Relaxed structures from a DFT study of interstitial Au in HfO2 (P21/c)

They can include metastable forms and reference structures, such as a clean host or a free molecule. Learned potentials proposed many of the starting structures, and made any amorphous part.

A periodic cell (AuHf24O48, charge -5), relaxed in r2SCAN with forces of up to 0.25 eV/Å left:
73
Lattice="5.9776 -5.1817 -5.2301 5.9776 5.1817 -5.2301 3.3847 0 10.4407" pbc="T T T"
O 8.417 0.756 -7.012
Hf 10.174 -0.242 -6.679
Hf 7.385 2.383 -6.341
Hf 7.383 -3.004 -6.155
O 8.998 -1.762 -6.015
O 10.869 1.258 -5.336
O 6.151 -1.206 -5.2
O 11.268 -1.209 -5.079
O 6.096 3.854 -5.074
O 8.06 1.716 -4.516
Hf 9.74 -2.4 -4.183
O 7.64 -2.974 -4.071
Hf 9.778 2.838 -4.133
Hf 6.906 0.186 -3.798
Hf 6.528 -4.898 -3.716
Hf 12.039 0.192 -3.728
O 8.727 -0.729 -3.518
O 5.416 1.341 -2.89
O 10.525 1.294 -2.763
O 5.093 -3.749 -2.655
O 5.809 -1.292 -2.592
O 10.938 -1.321 -2.5
O 5.729 3.875 -2.469
O 8.598 3.038 -2.363
O 2.702 1.172 -2.192
O 7.475 -4.403 -1.858
O 7.602 0.716 -1.835
O 12.779 0.923 -1.82
Hf 9.368 -0.226 -1.581
Hf 4.26 -0.074 -1.591
Hf 14.472 -0.216 -1.476
Hf 6.416 -2.785 -1.161
Hf 6.805 2.49 -1.205
O 3.219 -1.903 -1.041
O 8.248 -1.817 -0.918
O 5.207 1.411 -0.325
O 7.92 3.968 -0.326
O 9.984 1.243 -0.178
O 5.577 -1.308 0.013
O 10.489 -1.267 0.089
Au 2.882 0.073 0.66
O 7.368 1.699 0.695
O 7.234 -3.505 0.761
O 12.242 1.749 0.807
Hf 8.917 -2.392 1.044
Hf 8.925 2.885 1.128
Hf 5.946 0.233 1.371
Hf 11.114 0.191 1.497
O 7.738 -0.876 1.7
O 12.825 -0.896 1.812
O 7.679 4.198 2.047
O 9.609 1.359 2.448
O 9.544 -3.898 2.499
O 4.49 1.409 2.503
O 10.014 -1.361 2.656
O 5.065 -1.31 2.669
O 10.096 3.887 2.728
O 6.824 0.944 3.244
Hf 3.213 -0.311 3.523
Hf 8.48 -0.227 3.602
Hf 5.557 -2.791 4.087
Hf 5.583 2.342 4.057
O 7.243 -1.658 4.382
O 7.22 3.518 4.465
O 9.128 1.261 4.992
O 4.015 1.241 5.086
O 8.875 -3.872 5.156
O 4.48 -1.305 5.291
O 6.385 1.604 5.808
Hf 8.003 -2.295 6.293
Hf 7.986 2.755 6.289
Hf 5.131 0.258 6.673
O 6.823 -0.832 6.965

A periodic cell (AuHf24O48, charge -5, atomic moments summing to 1.6 μB), relaxed in r2SCAN with forces of up to 0.30 eV/Å left:
73
Lattice="5.9776 -5.1817 -5.2301 5.9776 5.1817 -5.2301 3.3847 0 10.4407" pbc="T T T"
O 8.43 0.768 -7.033
Hf 10.183 -0.248 -6.698
Hf 7.367 2.367 -6.361
Hf 7.367 -2.996 -6.126
O 8.975 -1.72 -6.003
O 10.873 1.236 -5.335
O 6.15 -1.159 -5.216
O 11.274 -1.245 -5.09
O 6.174 3.879 -5.1
O 8.056 1.697 -4.526
Hf 9.681 -2.386 -4.193
Hf 9.782 2.782 -4.122
O 7.459 -2.888 -4
Hf 6.893 0.191 -3.781
Hf 6.596 -4.842 -3.739
Hf 12.039 0.172 -3.731
O 8.712 -0.724 -3.496
O 5.401 1.356 -2.879
O 10.529 1.286 -2.758
O 5.106 -3.76 -2.652
O 5.778 -1.271 -2.563
O 10.937 -1.314 -2.49
O 5.745 3.894 -2.494
O 8.561 3.057 -2.412
O 2.662 1.127 -2.172
O 7.501 -4.396 -1.841
O 7.598 0.73 -1.824
O 12.786 0.919 -1.838
Hf 9.366 -0.227 -1.57
Hf 4.228 -0.086 -1.605
Hf 14.483 -0.209 -1.499
Hf 6.423 -2.791 -1.159
Hf 6.771 2.489 -1.197
O 3.169 -1.883 -0.995
O 8.24 -1.809 -0.908
O 5.17 1.364 -0.305
O 7.93 3.942 -0.343
O 9.983 1.247 -0.178
O 5.556 -1.342 0.042
O 10.49 -1.268 0.086
Au 2.977 0.107 0.698
O 7.357 1.691 0.692
O 7.237 -3.519 0.757
O 12.256 1.742 0.803
Hf 8.924 -2.403 1.046
Hf 8.929 2.876 1.116
Hf 5.969 0.218 1.38
Hf 11.124 0.188 1.494
O 7.745 -0.887 1.707
O 12.821 -0.91 1.815
O 7.673 4.181 2.036
O 9.604 1.345 2.443
O 9.538 -3.905 2.471
O 4.516 1.416 2.483
O 10.025 -1.368 2.654
O 5.078 -1.329 2.684
O 10.095 3.876 2.713
O 6.833 0.943 3.252
Hf 3.23 -0.319 3.521
Hf 8.489 -0.227 3.6
Hf 5.577 -2.798 4.093
Hf 5.597 2.348 4.056
O 7.256 -1.66 4.386
O 7.247 3.529 4.468
O 9.121 1.287 4.994
O 8.85 -3.87 5.132
O 4.034 1.244 5.067
O 4.482 -1.309 5.284
O 6.397 1.628 5.827
Hf 8.039 -2.301 6.286
Hf 8.028 2.787 6.271
Hf 5.14 0.259 6.657
O 6.816 -0.856 6.961

A periodic cell (AuHf24O48, charge -4, atomic moments summing to 0.7 μB), relaxed in r2SCAN with forces of up to 0.14 eV/Å left:
73
Lattice="5.9776 -5.1817 -5.2301 5.9776 5.1817 -5.2301 3.3847 0 10.4407" pbc="T T T"
O 8.423 0.752 -7.025
Hf 10.178 -0.239 -6.694
Hf 7.371 2.364 -6.359
Hf 7.354 -2.934 -6.199
O 8.998 -1.758 -6.017
O 10.861 1.256 -5.339
O 6.162 -1.202 -5.194
O 11.275 -1.218 -5.093
O 6.149 3.883 -5.091
O 8.052 1.703 -4.521
Hf 9.752 -2.371 -4.175
O 7.643 -3.007 -4.101
Hf 9.758 2.801 -4.127
Hf 6.893 0.191 -3.78
Hf 6.562 -4.886 -3.704
Hf 12.037 0.191 -3.731
O 8.709 -0.741 -3.508
O 5.396 1.348 -2.877
O 10.519 1.297 -2.768
O 5.109 -3.767 -2.668
O 5.795 -1.301 -2.582
O 10.927 -1.319 -2.503
O 5.737 3.886 -2.482
O 8.563 3.052 -2.389
O 2.659 1.135 -2.162
O 7.484 -4.387 -1.845
O 7.596 0.722 -1.83
O 12.774 0.921 -1.826
Hf 9.36 -0.223 -1.573
Hf 4.239 -0.084 -1.592
Hf 14.456 -0.219 -1.493
Hf 6.79 2.491 -1.201
Hf 6.414 -2.781 -1.147
O 3.171 -1.894 -1.019
O 8.232 -1.806 -0.905
O 5.201 1.386 -0.304
O 7.925 3.956 -0.327
O 9.99 1.248 -0.183
O 5.518 -1.303 0.035
O 10.485 -1.269 0.093
Au 2.947 0.114 0.703
O 7.374 1.695 0.697
O 7.225 -3.498 0.763
O 12.258 1.737 0.795
Hf 8.919 -2.403 1.043
Hf 8.931 2.884 1.126
Hf 5.997 0.24 1.379
Hf 11.127 0.191 1.487
O 7.756 -0.873 1.707
O 12.825 -0.906 1.809
O 7.665 4.189 2.04
O 9.609 1.343 2.444
O 9.535 -3.902 2.484
O 4.516 1.412 2.483
O 10.027 -1.387 2.68
O 5.042 -1.3 2.661
O 10.085 3.884 2.726
O 6.832 0.941 3.259
Hf 3.217 -0.312 3.55
Hf 8.484 -0.223 3.611
Hf 5.557 -2.786 4.078
Hf 5.588 2.346 4.062
O 7.252 -1.664 4.381
O 7.234 3.52 4.467
O 9.121 1.266 5
O 8.925 -3.874 5.131
O 4.019 1.243 5.076
O 4.486 -1.308 5.287
O 6.384 1.624 5.83
Hf 8.004 -2.304 6.288
Hf 8.012 2.77 6.277
Hf 5.134 0.255 6.664
O 6.823 -0.842 6.964

A periodic cell (AuHf24O48, charge -4, atomic moments summing to 0.8 μB), relaxed in r2SCAN with forces of up to 0.44 eV/Å left:
73
Lattice="5.9776 -5.1817 -5.2301 5.9776 5.1817 -5.2301 3.3847 0 10.4407" pbc="T T T"
O 8.513 0.884 -7.026
Hf 10.199 -0.202 -6.744
Hf 7.291 -2.838 -6.315
Hf 7.33 2.388 -6.301
O 9.044 -1.748 -6.065
O 10.83 1.25 -5.333
O 6.36 -1.272 -5.193
O 11.334 -1.273 -5.107
O 6.222 3.935 -5.036
O 8.049 -3.48 -4.399
O 8.061 1.663 -4.427
Hf 9.776 -2.424 -4.149
Hf 9.732 2.788 -4.102
Hf 6.837 0.183 -3.746
Hf 11.96 0.179 -3.705
O 8.563 -0.93 -3.448
O 10.377 1.232 -2.76
O 5.319 -3.828 -2.683
O 5.259 1.283 -2.749
O 10.865 -1.408 -2.519
O 5.791 -1.309 -2.521
O 5.757 3.825 -2.484
O 7.631 0.864 -1.934
O 12.606 0.698 -1.783
O 7.617 -4.318 -1.744
O 2.501 0.829 -1.726
Hf 9.321 -0.283 -1.556
Hf 4.219 -0.268 -1.457
Hf 14.42 -0.22 -1.45
Hf 6.417 2.304 -1.154
Hf 6.419 -2.81 -1.08
Hf 11.535 2.274 -1.119
O 8.123 -1.73 -0.8
O 8.042 3.446 -0.781
O 2.991 -1.671 -0.632
O 9.971 1.169 -0.163
O 4.812 1.279 -0.123
O 5.357 -1.268 0.128
O 10.468 -1.291 0.07
O 7.203 1.479 0.502
O 12.295 1.722 0.734
O 7.126 -3.44 0.865
Hf 8.925 -2.419 1.106
Hf 8.664 2.685 1.183
Hf 11.154 0.189 1.45
Hf 0.883 0.232 1.588
Hf 6.082 0.219 1.679
O 7.823 -0.809 1.755
O 12.907 -0.769 1.797
O 7.681 4.31 1.835
O 2.558 -0.911 1.899
O 9.708 1.314 2.437
O 4.395 1.287 2.497
O 9.512 -3.885 2.555
O 10.165 -1.381 2.645
O 4.819 -1.516 2.677
O 7.185 1.683 2.843
O 9.932 3.829 2.855
Hf 8.628 -0.174 3.606
Hf 3.403 -0.264 3.797
O 7.606 -2.189 4.046
Hf 5.636 2.277 4.161
Au 6.352 -0.273 4.575
O 7.25 3.527 4.557
O 9.173 1.346 5.076
O 9.147 -3.965 5.165
O 3.859 1.282 5.173
O 4.207 -1.396 5.513
Hf 7.952 -2.226 6.13
O 6.198 1.898 6.258
Hf 8.005 2.813 6.346
Hf 5.126 0.108 6.846
O 6.673 -1.152 7.382

A periodic cell (AuHf24O48, charge -2, atomic moments summing to 0.8 μB), relaxed in r2SCAN with forces of up to 0.25 eV/Å left:
73
Lattice="5.9776 -5.1817 -5.2301 5.9776 5.1817 -5.2301 3.3847 0 10.4407" pbc="T T T"
O 8.541 0.968 -7.171
Hf 10.251 -0.214 -6.835
Hf 7.334 -2.848 -6.356
Hf 7.308 2.381 -6.289
O 9.138 -1.939 -6.25
O 11.114 1.316 -5.46
O 11.485 -1.311 -5.167
O 6.207 3.964 -5.168
O 6.235 -1.332 -5.097
O 8.095 -3.58 -4.568
Au 9.114 0.232 -4.514
O 7.801 2.076 -4.257
Hf 9.708 -2.348 -4.177
Hf 12.03 0.222 -3.767
Hf 6.78 0.096 -3.557
O 8.174 -1.654 -2.903
O 5.374 -3.856 -2.818
O 5.241 1.331 -2.687
O 10.557 1.485 -2.72
O 5.849 3.827 -2.564
O 10.923 -1.284 -2.525
O 5.664 -1.342 -2.431
O 7.661 -4.318 -1.835
O 2.455 0.758 -1.827
O 12.777 0.87 -1.845
O 7.569 0.814 -1.747
Hf 9.275 -0.262 -1.597
Hf 14.461 -0.223 -1.567
Hf 4.199 -0.205 -1.483
Hf 6.62 -2.748 -1.143
Hf 6.437 2.385 -1.098
O 8.22 3.425 -0.862
O 3.067 -1.752 -0.782
O 8.131 -1.552 -0.527
O 4.893 1.247 -0.092
O 10.004 1.238 -0.134
O 10.534 -1.288 0.106
O 5.363 -1.222 0.163
O 12.323 1.698 0.735
O 7.307 -3.487 0.8
O 7.227 1.709 0.799
Hf 3.813 -2.268 1.121
Hf 8.941 -2.338 1.144
Hf 8.932 2.781 1.06
Hf 0.911 0.216 1.475
Hf 11.139 0.225 1.478
Hf 6.03 0.252 1.543
O 12.874 -0.86 1.722
O 2.704 -0.761 1.793
O 7.765 4.301 1.763
O 7.714 -0.891 1.907
O 9.588 -3.862 2.482
O 9.551 1.309 2.484
O 4.484 1.386 2.504
O 10.076 -1.315 2.733
O 10.055 3.811 2.706
O 4.953 -1.254 2.757
O 6.779 0.894 3.437
Hf 3.386 -0.192 3.712
Hf 8.483 -0.218 3.718
Hf 5.602 -2.806 4.118
Hf 5.582 2.405 4.122
O 7.303 -1.711 4.421
O 7.324 3.44 4.383
O 9.112 -3.935 5.059
O 9.122 1.231 5.106
O 4.03 1.266 5.098
O 4.518 -1.267 5.338
O 6.338 1.721 6.03
Hf 8.041 -2.394 6.292
Hf 8.074 2.792 6.289
Hf 5.174 0.2 6.721
O 6.855 -0.894 7.008

A periodic cell (AuHf48O96, charge -5), relaxed in r2SCAN with forces of up to 0.11 eV/Å left:
145
Lattice="-4.249 10.3634 -5.2171 -4.249 -10.3634 -5.2171 -6.8419 0 10.4537" pbc="T T T"
Hf -7.986 0.284 -8.935
O -8.764 -1.312 -7.696
O -6.918 -4.446 -7.009
O -7.026 0.8 -7.048
Hf -10.296 -0.222 -6.689
Hf -7.684 -2.652 -6.409
Hf -8.045 2.376 -6.351
O -6.303 3.443 -6.066
O -6.579 -1.189 -5.496
O -4.516 6.425 -5.354
O -4.717 -9.065 -5.304
O -4.521 -3.876 -5.343
O -4.485 1.247 -5.309
O -9.593 1.266 -5.348
O -9.197 -1.23 -5.093
O -4.154 9.057 -5.092
O -7.206 -3.449 -4.505
O -7.272 1.705 -4.441
O -7.331 6.89 -4.41
Hf -5.591 -7.478 -4.143
Hf -10.68 -2.37 -4.131
Hf -5.556 -2.289 -4.064
Hf -5.571 2.783 -4.146
Hf -5.617 7.953 -4.13
Hf -8.457 -4.88 -3.747
Hf -3.353 -4.944 -3.705
Hf -8.407 0.167 -3.716
Hf -3.368 0.227 -3.707
Hf -8.479 5.374 -3.671
Hf -3.352 5.387 -3.715
O -11.872 -0.878 -3.457
O -6.769 -5.996 -3.426
O -6.75 4.311 -3.427
O -6.822 -0.997 -3.136
O -9.924 1.331 -2.791
O -4.907 6.512 -2.782
O -10.051 -3.849 -2.729
O -4.915 -3.814 -2.702
O -4.937 1.322 -2.72
O -5.137 -8.896 -2.648
O -4.449 -6.435 -2.486
O -9.526 -1.34 -2.508
O -4.428 -1.305 -2.459
O -4.453 3.824 -2.506
O -9.535 3.86 -2.475
O -12.634 1.126 -2.128
O -7.7 -4.236 -1.86
O -2.627 -4.313 -1.782
O -7.65 0.916 -1.809
O -2.63 0.866 -1.807
O -7.699 6.069 -1.81
Hf -6.032 -5.367 -1.529
Hf -11.127 -0.153 -1.542
Hf -5.933 5.033 -1.52
Hf -6.012 -0.235 -1.438
Hf -3.805 -2.817 -1.075
Hf -8.805 2.398 -1.101
Hf -3.786 2.379 -1.085
Hf -8.922 7.54 -1.07
Hf -8.95 -2.781 -1.049
O -12.13 -1.939 -0.998
O -7.195 -6.861 -0.817
O -2.123 -1.731 -0.826
O -7.125 3.534 -0.78
O -2.09 3.457 -0.831
O -7.233 8.644 -0.809
O -7.184 -1.727 -0.705
O -12.294 3.426 -0.734
O -10.237 1.339 -0.185
O -10.45 -3.984 -0.085
O -5.372 -3.942 -0.096
O -5.348 1.277 -0.092
O -10.491 6.44 -0.099
O -5.323 6.481 -0.129
O -9.955 -6.476 0.129
O -4.877 -6.45 0.131
O -9.813 -1.326 0.118
O -9.978 3.951 0.142
O -4.831 3.968 0.109
O -4.87 -1.259 0.155
O -8.094 -8.684 0.656
Au -12.484 0.068 0.733
O -8.124 -3.54 0.826
O -8.08 1.728 0.832
O -3.088 1.775 0.828
O -8.165 6.88 0.804
Hf -6.424 -7.592 1.076
Hf -6.473 -2.375 1.128
Hf -11.63 2.798 1.129
Hf -6.432 2.837 1.094
Hf -11.589 -2.358 1.159
O -13.681 2.221 1.197
Hf -9.443 0.204 1.508
Hf -4.218 0.24 1.533
Hf -9.354 5.385 1.54
Hf -9.327 -5.01 1.561
O -7.632 -0.879 1.839
O -2.511 -0.852 1.792
O -7.617 4.32 1.82
O -12.642 4.484 1.788
O -7.612 -6.124 1.858
O -10.838 -3.907 2.522
O -5.785 -3.867 2.525
O -5.789 1.352 2.508
O -10.882 6.56 2.509
O -10.868 1.429 2.592
O -10.424 -6.568 2.728
O -5.312 -1.341 2.738
O -5.293 3.88 2.718
O -10.387 9.05 2.738
O -10.317 -1.328 2.771
O -10.409 3.876 2.774
O -12.801 -2.126 2.917
O -8.579 0.881 3.436
O -3.511 0.854 3.406
O -8.622 5.98 3.432
O -8.567 -4.332 3.461
Hf -12.141 -0.292 3.586
Hf -11.954 -5.415 3.695
Hf -6.877 -5.444 3.741
Hf -6.906 -0.219 3.689
Hf -11.975 4.984 3.709
Hf -6.875 4.961 3.711
Hf -9.794 -2.799 4.139
Hf -4.66 2.386 4.108
Hf -9.701 7.572 4.139
Hf -9.769 2.361 4.161
Hf -9.665 -8.184 4.315
O -8.046 -1.725 4.433
O -8.018 3.444 4.44
O -6.215 1.258 5.118
O -10.918 -6.341 5.329
O -5.745 -1.268 5.33
O -10.851 -1.29 5.373
O -10.852 3.913 5.36
O -9.029 6.85 5.973
O -9.04 -3.417 6.055
O -9.002 1.708 6.061
Hf -7.302 -2.36 6.317
Hf -7.274 2.795 6.351
Hf -5.059 0.249 6.714
O -8.481 -0.87 7.039
O -8.474 4.292 7.015
O -6.649 1.273 7.753
Hf -7.726 -0.221 8.926

A periodic cell (AuHf48O96, charge -4, atomic moments summing to 0.8 μB), relaxed in r2SCAN:
145
Lattice="-4.249 10.3634 -5.2171 -4.249 -10.3634 -5.2171 -6.8419 0 10.4537" pbc="T T T"
Hf -7.921 0.31 -8.94
O -8.746 -1.285 -7.713
O -6.985 0.81 -7.06
O -6.902 -4.431 -7.014
Hf -10.285 -0.217 -6.701
Hf -7.684 -2.64 -6.423
Hf -8.029 2.379 -6.355
O -6.296 3.451 -6.068
O -6.552 -1.2 -5.51
O -4.518 -3.861 -5.35
O -9.585 1.275 -5.358
O -4.506 6.434 -5.357
O -4.676 -9.058 -5.321
O -4.476 1.252 -5.322
O -9.18 -1.226 -5.099
O -7.204 -3.444 -4.512
O -7.262 1.703 -4.45
O -7.311 6.902 -4.41
Hf -5.585 -7.474 -4.146
Hf -10.666 -2.374 -4.146
Hf -5.551 -2.288 -4.064
Hf -5.564 2.789 -4.148
Hf -5.591 7.974 -4.137
Hf -8.449 -4.871 -3.747
Hf -3.355 -4.931 -3.704
Hf -8.404 0.178 -3.715
Hf -3.359 0.233 -3.711
Hf -8.462 5.381 -3.676
Hf -3.346 5.389 -3.713
O -11.869 -0.877 -3.467
O -6.761 -5.991 -3.427
O -6.738 4.314 -3.431
O -6.826 -0.996 -3.141
O -9.933 1.329 -2.787
O -4.891 6.529 -2.782
O -5.099 -8.912 -2.673
O -10.044 -3.841 -2.727
O -4.908 -3.809 -2.702
O -4.927 1.33 -2.728
O -4.446 -6.438 -2.488
O -9.535 -1.336 -2.502
O -4.424 -1.3 -2.464
O -4.442 3.834 -2.508
O -9.526 3.855 -2.477
O -12.652 1.117 -2.123
O -7.694 -4.225 -1.858
O -2.621 -4.302 -1.785
O -7.646 0.931 -1.815
O -2.619 0.872 -1.813
O -7.693 6.07 -1.815
Hf -11.143 -0.168 -1.576
Hf -6.023 -5.36 -1.529
Hf -5.93 5.033 -1.521
Hf -6.009 -0.226 -1.446
Hf -3.791 -2.806 -1.072
Hf -8.816 2.391 -1.088
Hf -3.777 2.384 -1.09
Hf -8.909 7.542 -1.077
Hf -8.943 -2.773 -1.048
O -12.169 -1.921 -0.986
O -7.186 -6.852 -0.818
O -2.099 -1.72 -0.824
O -7.13 3.535 -0.781
O -2.079 3.462 -0.83
O -7.221 8.648 -0.819
O -7.196 -1.705 -0.697
O -12.289 3.43 -0.73
O -10.258 1.3 -0.171
O -10.447 -3.973 -0.086
O -5.36 -3.929 -0.098
O -5.337 1.284 -0.099
O -10.479 6.439 -0.102
O -5.323 6.483 -0.13
O -9.95 -6.469 0.128
O -4.865 -6.442 0.125
O -9.869 -1.322 0.133
O -4.865 -1.253 0.144
O -9.979 3.941 0.143
O -4.826 3.971 0.106
O -8.086 -8.677 0.658
Au -12.412 0.112 0.738
O -8.119 -3.531 0.825
O -8.074 1.724 0.828
O -3.072 1.776 0.821
O -8.153 6.883 0.795
Hf -6.41 -7.584 1.07
Hf -6.457 -2.374 1.123
Hf -6.42 2.841 1.089
Hf -11.59 -2.391 1.161
O -13.678 2.227 1.195
Hf -11.624 2.84 1.151
Hf -9.394 0.209 1.519
Hf -4.208 0.243 1.526
Hf -9.339 5.39 1.532
Hf -9.312 -5.008 1.554
O -7.619 -0.875 1.839
O -2.502 -0.848 1.786
O -7.612 4.317 1.816
O -12.645 4.493 1.792
O -7.604 -6.119 1.854
O -10.833 -3.901 2.514
O -5.78 -3.869 2.522
O -5.778 1.353 2.502
O -10.878 6.561 2.502
O -10.834 1.441 2.571
O -10.412 -6.568 2.735
O -5.301 -1.341 2.729
O -5.289 3.882 2.716
O -10.386 9.055 2.726
O -10.32 -1.325 2.769
O -10.415 3.887 2.765
O -12.832 -2.092 2.862
O -8.563 0.883 3.437
O -3.495 0.865 3.398
O -8.614 5.983 3.417
O -8.561 -4.333 3.456
Hf -12.104 -0.289 3.61
Hf -11.951 -5.407 3.696
Hf -6.865 -5.435 3.73
Hf -6.884 -0.215 3.689
Hf -11.975 4.994 3.714
Hf -6.866 4.964 3.704
Hf -9.776 -2.796 4.139
Hf -4.647 2.392 4.105
Hf -9.718 7.559 4.114
Hf -9.757 2.369 4.157
Hf -9.678 -8.136 4.287
O -8.036 -1.722 4.427
O -8.013 3.454 4.438
O -6.204 1.265 5.109
O -10.908 -6.331 5.326
O -5.737 -1.264 5.32
O -10.935 9.072 5.348
O -10.844 -1.28 5.363
O -10.843 3.919 5.355
O -9.016 6.843 5.958
O -9.034 -3.415 6.05
O -8.996 1.713 6.053
Hf -7.295 -2.356 6.31
Hf -7.27 2.8 6.346
Hf -5.057 0.256 6.7
O -8.477 -0.867 7.034
O -8.465 4.295 7.019
O -6.647 1.282 7.741
Hf -7.722 -0.215 8.914

A periodic cell (AuHf24O48, charge -5), relaxed in r2SCAN with forces of up to 0.25 eV/Å left:
73
Lattice="5.9776 -5.1817 -5.2301 5.9776 5.1817 -5.2301 3.3847 0 10.4407" pbc="T T T"
O 8.619 1.058 -7.221
Hf 10.189 -0.193 -6.763
Hf 7.306 -2.847 -6.278
O 9.099 -1.913 -6.157
Hf 7.379 2.183 -5.912
O 11.109 1.33 -5.426
O 6.227 4.026 -5.173
O 6.23 -1.362 -5.061
O 11.507 -1.346 -5.117
O 8.097 -3.591 -4.489
Au 9.062 0.448 -4.467
Hf 4.687 -2.385 -4.085
Hf 9.717 -2.274 -4.134
Hf 4.801 2.764 -4.078
O 6.942 2.227 -3.809
Hf 11.947 0.199 -3.715
Hf 6.758 0.185 -3.552
O 8.167 -1.555 -2.957
O 5.426 -3.833 -2.77
O 10.596 1.528 -2.58
O 5.079 1.304 -2.542
O 5.641 -1.347 -2.387
O 10.986 -1.317 -2.407
O 5.809 3.932 -2.435
O 7.701 -4.319 -1.791
O 12.81 0.888 -1.82
Hf 9.272 -0.167 -1.726
O 2.424 0.744 -1.743
O 7.468 0.722 -1.587
Hf 4.179 -0.217 -1.41
Hf 6.655 -2.738 -1.121
Hf 6.435 2.392 -1.101
O 8.241 3.407 -0.822
O 3.019 -1.714 -0.57
O 8.273 -1.642 -0.597
O 10.027 1.234 -0.077
O 4.88 1.247 -0.009
O 10.593 -1.329 0.241
O 5.458 -1.212 0.179
O 12.384 1.661 0.744
O 7.281 -3.458 0.832
O 7.229 1.747 0.85
Hf 8.956 2.781 1.136
Hf 8.95 -2.336 1.166
Hf 3.976 -2.233 1.189
Hf 0.922 0.192 1.526
Hf 11.165 0.225 1.53
Hf 6.039 0.313 1.583
O 12.878 -0.887 1.807
O 7.726 4.286 1.794
O 7.724 -0.875 1.887
O 2.71 -0.841 1.881
O 9.581 -3.837 2.534
O 9.564 1.276 2.536
O 4.463 1.387 2.572
O 10.016 3.838 2.683
O 10.08 -1.32 2.797
O 5.03 -1.224 2.815
O 6.78 0.914 3.443
Hf 8.497 -0.219 3.728
Hf 8.5 4.923 3.683
Hf 3.413 -0.21 3.758
Hf 5.647 -2.81 4.2
Hf 5.596 2.405 4.23
O 7.305 -1.675 4.483
O 7.328 3.451 4.463
O 9.099 -3.93 5.109
O 8.875 1.184 5.116
O 4.025 1.229 5.175
O 4.539 -1.278 5.367
O 6.346 1.688 6.102
Hf 5.16 0.182 6.802
O 6.814 -0.948 7.112

A periodic cell (AuHf24O48, charge -4, atomic moments summing to 0.8 μB), relaxed in r2SCAN with forces of up to 0.35 eV/Å left:
73
Lattice="5.9776 -5.1817 -5.2301 5.9776 5.1817 -5.2301 3.3847 0 10.4407" pbc="T T T"
O 8.68 1.121 -7.394
Hf 10.223 -0.135 -6.854
Hf 7.346 -2.844 -6.348
O 9.146 -1.915 -6.247
Hf 7.41 2.188 -6.123
O 11.158 1.352 -5.521
O 11.486 -1.313 -5.172
O 6.21 3.935 -5.168
O 6.186 -1.374 -5.081
O 8.103 -3.562 -4.56
Au 9.015 0.273 -4.58
Hf 9.709 -2.302 -4.159
O 7.719 2.151 -4.025
Hf 11.958 0.233 -3.8
Hf 6.734 0.142 -3.604
O 5.421 -3.858 -2.861
O 8.154 -1.705 -2.855
O 10.542 1.488 -2.687
O 5.192 1.347 -2.65
O 5.835 3.857 -2.553
O 10.954 -1.317 -2.503
O 5.642 -1.344 -2.442
O 12.797 0.879 -1.901
O 7.674 -4.338 -1.838
O 2.451 0.748 -1.806
O 7.534 0.775 -1.751
Hf 9.278 -0.246 -1.675
Hf 4.201 -0.215 -1.456
Hf 6.688 -2.713 -1.188
Hf 6.43 2.391 -1.108
O 8.226 3.411 -0.866
O 3.053 -1.74 -0.731
O 8.162 -1.521 -0.514
O 9.997 1.24 -0.135
O 4.885 1.26 -0.075
O 10.546 -1.306 0.118
O 5.389 -1.204 0.157
O 12.363 1.643 0.625
O 7.312 -3.473 0.782
O 7.231 1.705 0.798
Hf 3.819 -2.298 1.11
Hf 8.938 2.782 1.077
Hf 8.938 -2.335 1.15
Hf 0.933 0.189 1.45
Hf 11.135 0.239 1.45
Hf 6.031 0.256 1.549
O 12.853 -0.863 1.722
O 7.738 4.289 1.74
O 2.742 -0.735 1.785
O 7.724 -0.89 1.922
O 9.597 -3.854 2.481
O 9.565 1.277 2.514
O 4.485 1.38 2.515
O 10.095 -1.314 2.745
O 10.036 3.802 2.676
O 4.979 -1.257 2.757
O 6.791 0.9 3.44
Hf 8.496 4.918 3.639
Hf 3.393 -0.208 3.702
Hf 8.517 -0.211 3.739
Hf 5.623 -2.816 4.093
Hf 5.579 2.394 4.144
O 7.297 -1.694 4.419
O 7.307 3.45 4.395
O 9.131 -3.965 5.032
O 4.021 1.244 5.105
O 8.992 1.236 5.187
O 4.525 -1.278 5.327
O 6.312 1.718 6.057
Hf 8.024 -2.415 6.295
Hf 8.068 2.806 6.31
Hf 5.154 0.173 6.74
O 6.839 -0.914 7.021
